Formula; Space group; Case; Functional; Remark; Result; lab value
HfO5W; I4mm; -; LDA+U; doubtful; hole effective mass m_h* harmonically averaged over directions 1.544 m0; -
zirconium oxide; Pca21; +1% biaxial strain in the (001) plane, other dimensions held; HSE06@PBE; -; calculated E_g^dir 6.073 eV; unstrained ZrO2 (monoclinic, P21/c): smallest direct gap 5.3 eV (electron energy loss spectroscopy)
CdCo3O4; P3m1; -; hybrid DFT (HSE06); -; largest local spin magnetic moment μ_spin 2.518 μ_B; -
GaBP2; P3m1; +1% uniaxial strain along [0001]; PET-MAD-S 1.6 (machine-learned potential); without LO-TO splitting; ω_max(Γ) 701 cm-1; -
FeMn3Ni4; P4/mmm; +2% biaxial strain in the (001) plane; PET-OMat-S (machine-learned potential); -; average volume per atom 12 A^3/atom; -
B2 CuTi; Pm-3m; -; MS2; -; average volume per atom 14 A^3/atom; CuTi (P4/mmm): volume 14.08 Å³/atom (diffraction)
AsB2N; P-6m2; -; rev-vdW-DF2; -; lowest zone-center optical phonon frequency (negative if imaginary) -274.5 cm-1; -
Ge7Si3; R3m; -; GFN1-xTB (tight binding); -; average volume per atom 24 A^3/atom; -